Calculated properties

Task: estimate the DFT-PBE result for NaLiCl₂ (#123).
Answer: D_calc 2.041 g/cm^3, average nearest-neighbor distance ⟨dNN⟩ 2.736 Å, average distance between Na and its 6 nearest neighbours 2.737 Å and average distance between Li and its 6 nearest neighbours 2.737 Å

Q: What does DFT-PBE give for Fe₂Pt₂NiPd (#1)?
A: The D_calc is 13.35 g/cm^3, the average nearest-neighbor distance ⟨dNN⟩ is 2.598 Å, the lattice parameter along the a axis is 5.374 Å, the b lattice parameter is 5.378 Å, the unit-cell edge length c is 7.049 Å and the average distance between Ni and its 12 nearest neighbours is 2.691 Å.

Q: What does DFT-PBE give for monoclinic AlNbO4 (C2/m)?
A: The D_calc is 4.228 g/cm^3, the average nearest-neighbor distance ⟨dNN⟩ is 1.874 Å, the lattice parameter along the a axis is 12.25 Å, the b lattice parameter is 3.790 Å, the unit-cell edge length c is 6.535 Å and the conventional-cell β is 107.8 deg.
As measured, it has a = 12.156, b = 3.735, c = 6.489 Å (X-ray powder diffraction, on the paper's own axes).

Task: estimate the DFT-PBE result for GeHfN₂O (#8).
Answer: D_calc 6.085 g/cm^3, average nearest-neighbor distance ⟨dNN⟩ 1.872 Å, lattice parameter along the a axis 5.681 Å, b lattice parameter 10.38 Å, unit-cell edge length c 5.536 Å and conventional-cell β 99.14 deg

Q: What does DFT-PBEsol give for BaSrTiMnO₆ (#47)?
A: The D_calc is 5.990 g/cm^3, the average nearest-neighbor distance ⟨dNN⟩ is 2.087 Å, the lattice parameter along the a axis is 3.907 Å, the b lattice parameter is 5.476 Å, the unit-cell edge length c is 5.491 Å and the average distance between Sr and its 12 nearest neighbours is 2.732 Å.

Q: What does DFT (LDA) give for Hf2CN (P4/mmm)?
A: The D_calc is 13.76 g/cm^3, the average nearest-neighbor distance ⟨dNN⟩ is 2.259 Å, the average distance between C and its 6 nearest neighbours is 2.261 Å and the average distance between N and its 6 nearest neighbours is 2.261 Å.

Task: estimate the DFT-PBE result for Cd5SSe2Te2 (Cm).
Answer: D_calc 5.325 g/cm^3, average nearest-neighbor distance ⟨dNN⟩ 2.677 Å, lattice parameter along the a axis 14.80 Å, b lattice parameter 4.470 Å, unit-cell edge length c 10.94 Å and conventional-cell β 119.7 deg

Task: estimate the DFT-PBEsol result for In₂AlGaSb₄ (#121).
Answer: D_calc 5.334 g/cm^3, average nearest-neighbor distance ⟨dNN⟩ 2.706 Å, lattice parameter along the a axis 6.321 Å, unit-cell edge length c 12.68 Å, average distance between Al and its 4 nearest neighbours 2.690 Å and average distance between Ga and its 4 nearest neighbours 2.671 Å

Task: estimate the DFT-PBEsol result for CuRu₃ (#221).
Answer: D_calc 11.68 g/cm^3, average nearest-neighbor distance ⟨dNN⟩ 2.641 Å, lattice parameter along the a axis 3.736 Å, average distance between Cu and its 12 nearest neighbours 2.641 Å and average distance between Ru and its 12 nearest neighbours 2.641 Å

Task: estimate the DFT-r2SCAN result for TiV₂H₄ (#88).
Answer: D_calc 4.881 g/cm^3, average nearest-neighbor distance ⟨dNN⟩ 1.812 Å, lattice parameter along the a axis 5.186 Å, unit-cell edge length c 7.782 Å and average distance between Ti and its 8 nearest neighbours 1.933 Å

Task: estimate the DFT-PBE result for AlGaN₂ (#31).
Answer: D_calc 4.625 g/cm^3, average nearest-neighbor distance ⟨dNN⟩ 1.916 Å, lattice parameter along the a axis 3.172 Å, b lattice parameter 5.495 Å, unit-cell edge length c 5.137 Å and average distance between Al and its 4 nearest neighbours 1.912 Å

Q: What does DFT-PBE give for Sc₄Fe₃CoRh₄ (#10)?
A: The D_calc is 7.338 g/cm^3, the average nearest-neighbor distance ⟨dNN⟩ is 2.600 Å, the lattice parameter along the a axis is 4.816 Å, the b lattice parameter is 5.373 Å, the unit-cell edge length c is 7.154 Å and the conventional-cell β is 90.83 deg.